DFT results

| compound | symmetry | case | method | remark | work function [eV] | experiment |
|---|---|---|---|---|---|---|
| C3NbTa2(10-11) | P-62m, no. 189 | t_film = 5.0 Å | optB88-vdW | - | 5.00 | - |
| CsCl-type AlCo(110) | - | t_film = 10.1 Å | LDA | - | 4.91 | - |
| N5Nb2Ti3(001) | Immm, no. 71 | t_film = 22.8 Å | GGA-PBEsol | - | 3.55 | - |
| O4SnW(100) | Cmmm, no. 65 | t_film = 6.8 Å | GGA-PBEsol | - | 5.17 | - |
| Mo2Se3Te5V2 | Pm, no. 6 | free-standing 2D crystal, 1L nanosheet | LDA | doubtful | 4.91 | - |
| AuIn4(110) | Ccce, no. 68 | t_film = 8.3 Å | GGA-PBEsol | - | 4.02 | - |
| simple cubic Ge | Pm-3m | (001) surface, 10.8 Å film | RPBE | - | 3.94 | Ge (diamond, Fd-3m): work function 4.7 eV ((001) face, UPS) |
| N6Ti5Zr(100) | C2/m, no. 12 | t_film = 6.4 Å | LDA | - | 3.47 | - |
| AlCuRu2(100) | Pmn21, no. 31 | t_film = 6.5 Å | GGA-PBE | - | 4.88 | - |
| AuPt(11-20) | P-6m2, no. 187 | t_film = 9.7 Å | GGA-PBEsol | - | 5.26 | - |
| Te2W | - | substitutional Sb on the Te site in a sheet, with 7.14% antimony and +1% equibiaxial strain in the sheet plane | GGA-PBEsol | doubtful | 4.85 | - |
| TaNbC2 | R-3m | (11-20) surface, 6.3 Å film | GGA-PBE | - | 4.11 | - |